First-principles data

orthorhombic PdP2S6 [No. 53] by MACE-MPA-0 (machine-learned potential) → volume 23 Å³/atom
Pd5GeP [P4/mmm] by optB88-vdW → volume 15 Å³/atom
tetragonal RbAgCdTe2 [No. 119] by DFT (PBEsol) → volume 31 Å³/atom
tetragonal K2TeO4 [No. 139] by DFT (PBEsol) → volume 15 Å³/atom; vs observed: K2TeO4 (Pnma): volume 18.52 Å³/atom (diffraction)
orthorhombic Au2CdGeSe2Te2 [No. 42] by DFT (PBEsol) → volume 28 Å³/atom
trigonal ordered W0.25Mo0.75N [No. 156] by PET-OMat-S (machine-learned potential) → volume 12 Å³/atom
tetragonal NiPt5Fe2 [No. 139], -2.4% biaxial strain in the (001) plane by HISS → volume 14 Å³/atom
Sr2PoS [P4/mmm] by r2SCAN meta-GGA → volume 34 Å³/atom
tetragonal Ba2InO3F [No. 129], +2% biaxial strain in the (001) plane by WC → volume 18 Å³/atom
cubic MnCo2Ge [No. 225], at 2.5 GPa by HISS (remark: doubtful) → volume 13 Å³/atom
monoclinic In2AlP2As [No. 8], at 1.5 GPa by r2SCAN meta-GGA → volume 24 Å³/atom
MgAg2GeS4 [P-42m] by r2SCAN+D3(BJ) → volume 22 Å³/atom
rhombohedral Sc2Pd3Sn2 [No. 160] by DFT-LDA → volume 18 Å³/atom
rhombohedral NaOsF6 [No. 166] by SevenNet-l3i5 (machine-learned potential) → volume 14 Å³/atom
orthorhombic MoAl [No. 51] by DFT (PBEsol) → volume 15 Å³/atom
monoclinic ordered Ga1.5Al0.5Se0.5S2.5 [No. 8] by PET-OMat-S (machine-learned potential) → volume 23 Å³/atom
trigonal ZrTiNbN3 [No. 149] by PET-OMat-S (machine-learned potential) → volume 11 Å³/atom
rhombohedral MgSiO3 [No. 155] by r2SCAN meta-GGA → volume 9 Å³/atom; vs observed: MgSiO3 (Pbca): volume 10.41 Å³/atom (diffraction)
tetragonal In4Sb3Se [No. 121] by GAM → volume 39 Å³/atom
Hf2CN [Pnnm] by r2SCAN meta-GGA → volume 12 Å³/atom
tetragonal NaRbSeO4 [No. 82] by SevenNet-l3i5 (machine-learned potential) → volume 23 Å³/atom
rhombohedral Ba2LaTaO6 [No. 148], -2% biaxial strain in the (0001) plane by r2SCAN+D3(BJ)-ATM → volume 16 Å³/atom
AuIn2 [Fm-3m], +1.5% uniaxial strain along [110] by optB88-vdW → volume 25 Å³/atom; vs observed: unstrained AuIn2 (Fm-3m): volume 22.91 Å³/atom (diffraction)
orthorhombic TiAl2Si [No. 63] by SCAN+rVV10 → volume 15 Å³/atom
pyrochlore Lu2Ti2O7, -0.5% biaxial strain in the (001) plane by r2SCAN meta-GGA → volume 11 Å³/atom
cubic ordered Mg0.25Zn0.75O [No. 215], at 4 GPa by r2SCAN meta-GGA → volume 12 Å³/atom
rhombohedral Li4CdN2 [No. 166] by r2SCAN+D3(BJ) → volume 11 Å³/atom
Mg3V2O8 [Cmce] by r2SCAN meta-GGA → volume 11 Å³/atom
orthorhombic FeNi4 [No. 71], -1.5% biaxial strain in the (100) plane by DFT (PBEsol) → volume 10 Å³/atom
monoclinic ordered Cd0.2Mg0.6Zn0.2S0.2Te0.8 [No. 8] by DFT (PBEsol) → volume 30 Å³/atom
orthorhombic NbAsS [No. 71], -3% uniaxial strain along [001] by SevenNet-0 (machine-learned potential) → volume 18 Å³/atom
InAsO3 [R3m] by HSE06 hybrid DFT → volume 16 Å³/atom